DFT results

GaNiPt2 in I4/mmm, tetragonal / r²SCAN / rigidity modulus 76 GPa / tensile modulus 205 GPa
RuTl2O6 in P4_2/mnm, tetragonal / r²SCAN / rigidity modulus 40 GPa / tensile modulus 110 GPa
La3GaN in Imma / r²SCAN / rigidity modulus 36 GPa / tensile modulus 92 GPa
sodalite-type zinc monoselenide / r2SCAN+rVV10 / rigidity modulus 15 GPa / tensile modulus 41 GPa; vs experimental value: ZnSe (F-43m): shear modulus = 29.1 GPa, Young's modulus = 71 GPa (Kodak Irtran 4)
Ga2Ba3N4 in Pnna, orthorhombic / r2SCAN+rVV10 / rigidity modulus 33 GPa / tensile modulus 88 GPa
Ga2RhCo in Fm-3m, cubic / r²SCAN / rigidity modulus 73 GPa / tensile modulus 193 GPa
Al4Mn3 in Immm, orthorhombic / r²SCAN / rigidity modulus 65 GPa / tensile modulus 150 GPa
YThO3I in P-3m1 / r²SCAN / rigidity modulus 24 GPa / tensile modulus 59 GPa
Ce2N in R-3m / r²SCAN / rigidity modulus 16 GPa / tensile modulus 42 GPa
Ir3GaAs2 in Pnma / r²SCAN / rigidity modulus 68 GPa / tensile modulus 181 GPa
CaGe in Cmcm, orthorhombic / r²SCAN / rigidity modulus 38 GPa / tensile modulus 91 GPa
BiLuS3 in Pnma, orthorhombic / r2SCAN+rVV10 / rigidity modulus 30 GPa / tensile modulus 79 GPa
Pd2La3CsTe3 in P-3m1, trigonal / r2SCAN+rVV10 / rigidity modulus 15 GPa / tensile modulus 40 GPa
ScTi2TaN4 in I4/mmm / r²SCAN / rigidity modulus 189 GPa / tensile modulus 466 GPa
Cu2Zr3P4 in R-3m, rhombohedral / r²SCAN / rigidity modulus 72 GPa / tensile modulus 184 GPa
Ga2Ca3Te2O12 in I-42d, tetragonal / r²SCAN / rigidity modulus 60 GPa / tensile modulus 152 GPa
Co2TiO3(TeO3) in P-3 / r2SCAN+U+rVV10 / rigidity modulus 36 GPa / tensile modulus 91 GPa
GaPd4Ni2Si5 in Pmc2_1, orthorhombic / r²SCAN / rigidity modulus 65 GPa / tensile modulus 172 GPa
PbLaGe in Cmcm, orthorhombic / r²SCAN / rigidity modulus 28 GPa / tensile modulus 73 GPa
CdF2·H2O in P2_1, monoclinic / r2SCAN+rVV10 / rigidity modulus 20 GPa / tensile modulus 55 GPa
Nb2O5 in I4mm / r²SCAN / rigidity modulus 64 GPa / tensile modulus 170 GPa; vs experimental value: Nb2O5 (P2/m): shear modulus = 58.5 GPa (polycrystal, 295 K, sonic resonance); Nb2O5 (phase not stated): Young's modulus = 180 GPa (298 K)
SiO2 in I-42d / r2SCAN+rVV10 / rigidity modulus 31 GPa / tensile modulus 68 GPa; vs experimental value: SiO2 (amorphous, fused quartz): Young's modulus = 73 GPa; SiO2 (amorphous, fused silica): shear modulus = 31.2 GPa (listed as c44 of the isotropic solid)
Ti4SiB7 in Pmmm, orthorhombic / PBEsol / rigidity modulus 232 GPa / tensile modulus 527 GPa
P4O6S in P2_1/c, monoclinic / r2SCAN+rVV10 / rigidity modulus 6 GPa / tensile modulus 16 GPa